Within N12, Mo2Ir in Cmcm (remark: doubtful: it includes the strain energy of another functional's geometry) is found to have a formation enthalpy of -0.08 eV/atom.

Cd2GeP4Pb in #82 was studied in SevenNet-0 (machine-learned potential), where its formation enthalpy equals 0.03 eV/atom.

Within PET-OMAD-S (machine-learned potential), Li2Sn3GeTe6 in C2/m is found to have a formation enthalpy of -0.41 eV/atom.

Within WC, Cd2Hg2SSe3 in #156 is found to have a formation enthalpy of -0.39 eV/atom.

Co4Ni3Ru in #47 was studied in DFT (LDA) (remark: doubtful: it includes the strain energy of another functional's geometry), where its formation enthalpy equals 0.09 eV/atom.

Al2Co2IrMn2Pt in #115 was studied in DFT (LDA) (remark: doubtful: it includes the strain energy of another functional's geometry), where its formation enthalpy equals -0.43 eV/atom.

In2KOP2Rb in #107 was studied in RPA@r2SCAN, where its formation enthalpy equals -0.65 eV/atom.

Within rVV10, AgMnSi in #129 is found to have a formation enthalpy of 0.05 eV/atom.

Within WC, Al2In3N2P3 in #160 (remark: doubtful: it includes the strain energy of another functional's geometry) is found to have a formation enthalpy of -0.30 eV/atom.

Within TM, Ca2Te3Y in #164 is found to have a formation enthalpy of -1.60 eV/atom.

Within DFT (r2SCAN), AsAuP2Ti4 in #187 is found to have a formation enthalpy of -1.00 eV/atom.

Heusler Co2GaMn was studied in RPA@PBEsol (remark: doubtful: it includes the strain energy of another functional's geometry), where its formation enthalpy equals -0.22 eV/atom. In the lab, Co2GaMn (Fm-3m) shows a formation enthalpy of -120 kJ/mol (powder, 298 K, high-temperature direct synthesis calorimetry).

Within WC, CoPdRu2 in #123 (remark: doubtful: it includes the strain energy of another functional's geometry) is found to have a formation enthalpy of 0.20 eV/atom.

SSe2SnZn2 in #44 was studied in DFT (PBEsol), where its formation enthalpy equals -0.42 eV/atom.

PSbZn in #156 was studied in DFT (r2SCAN), where its formation enthalpy equals 0.12 eV/atom.

Ru3V in #194 was studied in SevenNet-l3i5 (machine-learned potential), where its formation enthalpy equals -0.13 eV/atom.

OSc2Ti in #194 was studied in DFT (PBEsol), where its formation enthalpy equals -1.50 eV/atom.

Within DFT (PBEsol), GePdY2 in #11 is found to have a formation enthalpy of -0.93 eV/atom.

PdS4Sn in #10 was studied in optPBE-vdW (remark: doubtful: it includes the strain energy of another functional's geometry), where its formation enthalpy equals -0.40 eV/atom.

Within MACE-MPA-0 (machine-learned potential), Zr2ScNi3 in Immm is found to have a formation enthalpy of -0.41 eV/atom.

Within MS-B86bl, K2Ta2Se3S in P3m1 is found to have a formation enthalpy of -0.89 eV/atom.

AlCo2Ta in #123 was studied in mBEEF, where its formation enthalpy equals -0.41 eV/atom.

Within DFT (PBEsol), Mn4GaSn in Cmmm is found to have a formation enthalpy of 0.04 eV/atom.

Within MACE-MPA-0 (machine-learned potential), AlS3Sc3Se3 in #146 is found to have a formation enthalpy of -1.52 eV/atom.